Calculated properties

[r2SCAN+rVV10] rhombohedral Ag2 In4 Ni1 (space group R3̄m): DOS near E_F (about ±0.2 eV) = 0.409 states/eV per atom
[PBEsol] ScNbO4 (space group C2/c): average volume per atom = 10.8 Å^3/atom
[LDA] rhombohedral trinickel disulfide: calculated band gap E_g = 0.00 eV; vs expt.: band gap 0 eV (a metal, no gap)
[rVV10] Hg3Sb2Cl2 (space group P-1): bulk modulus K = 16 GPa
[PBEsol] monoclinic B4 N3 P1 (space group Cm) (remark: doubtful): average high-frequency dielectric constant = 6.988, direction-averaged n(0) = 2.643
[HSE06] tetragonal Mg2 Sc1 Y3 (space group P4/mmm), +1.5% strain applied along the [100] axis: calculated band gap E_g = 0.00 eV
[GLLB-SC] orthorhombic Hg1 S3 Zn2 (space group Imm2): calculated min. direct gap = 2.012 eV
[rVV10] rhombohedral Bi2 S4 Sr3 Te2 (space group R3̄m): calculated band gap E_g = 0.95 eV
[HISS] trigonal Al6 As1 P4 Sb1 (space group P3m1): m_e* = 0.35 mₑ
[MACE-MPA-0 (machine-learned potential)] hexagonal C1 N1 Ta1 V1 (space group P6̄m2): average volume per atom = 11.7 Å^3/atom
[vdW-DF-cx] orthorhombic Pd3 Zn1 (space group Pmmm), cell parameters taken from Rh₃Zn (remark: doubtful: the average over energy may be far from the value at the Fermi level itself, and can even change the other way): DOS near E_F (about ±0.2 eV) = 0.809 states/eV per atom
[GFN1-xTB (tight binding)] orthorhombic C1 Si7 (space group Pmm2), -2.4% strain applied along the [010] axis: average volume per atom = 18.6 Å^3/atom
[HSE06] tetragonal zinc titanium nitride (space group I4̄2d), under biaxial strain of +4.5% in the (001) plane, other dimensions fixed: calculated min. direct gap = 3.627 eV
[r2SCAN+D3(BJ)] triclinic Br1 Cs1 I3 O1 Ta1 (space group P1): static k value = 7.8
[r2SCAN] cubic tungsten mononitride (space group Pm3̄m), under biaxial strain of -2% in the (001) plane: room-temperature resistivity = 17.2 μΩ·cm
[AK13] cubic Nb1 P1 Ru1 (space group F4̄3m): m_e* = 0.30 mₑ
[r2SCAN] monoclinic Ag1 Br3 I2 Tl4 (space group C2/m), cell parameters taken from Tl₄InBr₃I₂ (remark: without LO-TO splitting): ω_max(Γ) = 106 cm⁻¹
[HSE06] monoclinic Ca3 O4 Ta1 (space group P2/c): DOS near E_F (about ±0.4 eV) = 0.090 states/eV per atom
[GW (G0W0 from r2SCAN)] ZnSiS3 (space group R-3): calculated band gap E_g = 3.02 eV
[MACE-MPA-0 (machine-learned potential)] orthorhombic O3 Sr1 Zn2 (space group Immm) (remark: without LO-TO splitting): ω_max(Γ) = 515 cm⁻¹
[mBEEF] triclinic Mo1 S8 Ta2 W1 (space group P1) (remark: doubtful: the cells may differ in a second way, such as a distortion that only some of them made, so their differences needn't come from the stated change): DOS near E_F (about ±0.4 eV) = 0.410 states/eV per atom
[r2SCAN] trigonal Mg1 Se2 Sn1 (space group P3̄m1) (remark: without LO-TO splitting): ω_max(Γ) = 255 cm⁻¹
[LAK] tetragonal Ba1 Cu1 O2 Se1 Sr1 (space group I4/mmm): calculated band gap E_g = 0.00 eV
[PET-OMat-S+D3(BJ) (machine-learned potential)] Sr6GeO8 (space group Fm-3m): frequency of the lowest Γ-point optical mode (negative values denote imaginary frequencies) = 71.49 cm⁻¹, mean κ_lat (T = 300 K) = 4.461 W/(m K), isotopically pure lattice thermal conductivity κ_pure at room temperature, averaged over x, y and z = 4.471 W/(m K)
[r2SCAN] monoclinic Br1 Cl5 Cs2 Zr1 (space group Cm): formation energy = -2.27 eV/atom
[r2SCAN] tetragonal Ir2 Pt1 (space group I4/mmm): room-temperature resistivity = 8.5 μΩ·cm
[MS2] InAl2PAs2 (space group I-4m2): average volume per atom = 23.6 Å^3/atom
[HSE06] orthorhombic Cu2 Ge1 Pd3 (space group Cmmm): calculated band gap E_g = 0.00 eV
[r2SCAN+rVV10] rhombohedral zinc telluride (space group R3̄m): calculated band gap E_g = 1.23 eV; vs expt.: ZnTe (phase not stated): band gap 2.26 eV (300 K, direct; zincblende and wurtzite not distinguished)
[LDA] monoclinic Al1 As1 Ga2 Te3 (space group Cm) (remark: without LO-TO splitting): ω_max(Γ) = 360 cm⁻¹
[r2SCAN] tetragonal Ni1 Pt1 Ti1 Zn1 (space group I4̄m2), -2.25% strain applied along the [100] axis: c = 7.327 Å, density ρ = 11.31 g cm⁻³, average nearest-neighbor distance ⟨d_NN⟩ = 2.618 Å, shortest Pt nearest-neighbour distance = 2.639 Å, first-shell Pt bond distance (max.) = 2.713 Å, strain averaged over the two transverse directions = 0.990 %
[PBEsol] tetragonal Co1 Mo2 (space group I4/mcm), cell parameters taken from Ta₂Co: DOS near E_F (about ±0.2 eV) = 1.196 states/eV per atom, intraband plasma frequency ω_p (isotropic average) = 3.616 eV, in-plane Drude plasma frequency = 3.432 eV, c-axis unscreened plasma energy = 3.958 eV, orientationally averaged ρλ figure of merit = 9.923 10⁻¹⁶ Ω m², bulk resistivity × MFP, basal plane = 11.00 10⁻¹⁶ Ω m²